Computed values

KYSiS$_4$ [P2$_1$]
functional: evGW@r2SCAN
calculated band gap: 5.06 eV

InScN$_2$ [Pmc2$_1$], neutral Sc vacancy, 32-atom cell, from the pure elements
functional: DFT-PBEsol
ΔE$_f$: 10.28 eV

LaScRhSi$_2$ [I$\bar{4}$m2]
functional: DFT-PBEsol
mean atomic volume: 19.0 Å³ per atom

LaRhAsF [P4/nmm], (101)-oriented surface, 7.3 Å film
functional: DFT-HSE06
calculated band gap: 0.45 eV

Zr$_2$FePtAs$_2$ [I$\bar{4}$2d]
functional: PBEsol+DMFT
long-time d-shell moment in the paramagnet (maximum over sites): 0.016 μB
max. instantaneous d moment: 1.659 μB

Hf$_{12}$In$_3$Ga [P4/mmm]
functional: MS-PBEl
near-Fermi-level density of states (DOS, window half-width ≈ 0.4 eV): 0.803 states/eV per atom

In3Al3Se2Te4 [Cm]
functional: PET-MAD-S 1.6 (machine-learned potential)
remark: doubtful: it includes the strain energy of another functional's geometry
formation energy per atom: -0.54 eV atom⁻¹

RuIr$_6$Ga [P4/mmm]
functional: SCAN+rVV10
near-Fermi-level density of states (DOS, window half-width ≈ 0.4 eV): 0.625 states/eV per atom

Y$_2$Zn$_2$In [P4/mbm]
functional: DFT-HSE06
near-Fermi-level density of states (DOS, window half-width ≈ 0.4 eV): 0.536 states/eV per atom

VCuAl [P4/nmm], Ta atom occupying a vanadium lattice site, 1 in 8
functional: DFT-PBEsol
near-Fermi-level density of states (DOS, window half-width ≈ 0.4 eV): 0.582 states/eV per atom

InSb$_2$Te$_4$ [R$\bar{3}$m], 2D sheet, 1 layer
functional: MS-PBEl
remark: doubtful: it includes the strain energy of another functional's geometry
formation energy per atom: -0.14 eV atom⁻¹

In$_3$S$_4$ [C2/m]
functional: BEEF-vdW
mean atomic volume: 24.2 Å³ per atom
expt.: In3S4 (Fd-3m): volume = 22.02 Å³/atom (diffraction)

EuSeO$_3$Cl [Pnma], neutral Se-on-Cl antisite, 24-atom cell
functional: DFT-PBEsol
near-Fermi-level density of states (DOS, window half-width ≈ 0.4 eV): 1.204 states/eV per atom
spin polarisation near the Fermi level: 98.95 %
net spin magnetisation per cell: 23 μB
maximum local spin moment: 6.104 μB

In$_5$AlP$_2$As$_4$ [P1], Cd atom occupying an In lattice site (site 1 of 5), 1 in 15
functional: DFT-HSE06
calculated energy of the lowest unoccupied state relative to the highest occupied state: 0.000 eV

scheelite-type calcium molybdenum oxide, Cr atom occupying a Ca lattice site, 1 in 4
functional: DFT-PBEsol
calculated energy of the lowest unoccupied state relative to the highest occupied state: 0.239 eV

YSeO$_3$F [P2$_1$/m], (010)-oriented surface, 14.0 Å film
functional: r2SCAN+D3(BJ)-ATM
ionization energy: 6.93 eV

BaPd$_3$Ga$_2$ [P6/mmm], neutral Ga vacancy, 36-atom cell, from the pure elements
functional: DFT-PBEsol
ΔE$_f$: 1.85 eV

In$_3$Ga$_5$P$_8$ [Cm], Cd atom occupying a Ga lattice site (site 2 of 5), 1 in 15
functional: DFT-HSE06
calculated largest eigenvalue gap in the neighborhood of the Fermi level: 1.535 eV
calculated energy of the lowest unoccupied state relative to the highest occupied state: 0.000 eV

YScIn2N4 [Cmmm], neutral Y vacancy, 32-atom cell
functional: DFT (LDA)
calculated energy of the lowest unoccupied state relative to the highest occupied state: 0.000 eV

cubic magnesium dioxide, B atom occupying an O lattice site, 6.25% B
functional: DFT-HSE06
calculated largest eigenvalue gap in the neighborhood of the Fermi level: 3.511 eV
calculated energy of the lowest unoccupied state relative to the highest occupied state: 0.000 eV
net spin magnetisation per cell: 1 μB
maximum local spin moment: 0.108 μB
expt.: MgO2 (Pa-3): optical gap = 4.41 eV (nanostructure, UV-Vis absorption)

CrRh$_7$ [Fm$\bar{3}$m]
functional: BEEF-vdW
near-Fermi-level density of states (DOS, window half-width ≈ 0.4 eV): 1.216 states/eV per atom
spin polarisation near the Fermi level: 15.85 %
maximum local spin moment: 2.388 μB

Sn$_3$Se$_3$S [P2$_1$/m], 2D sheet, 2 layers
functional: DFT-HSE06
ionization energy: 5.03 eV

IrCuZnGa [I$\bar{4}$m2], (100)-oriented surface, 3.8 Å film
functional: DFT-r2SCAN
near-Fermi-level density of states (DOS, window half-width ≈ 0.2 eV): 0.362 states/eV per atom

Ti$_3$SiO$_8$ [P2/m], neutral O vacancy (site 2 of 4), 48-atom cell
functional: LC-ωPBE
remark: doubtful
calculated largest eigenvalue gap in the neighborhood of the Fermi level: 6.056 eV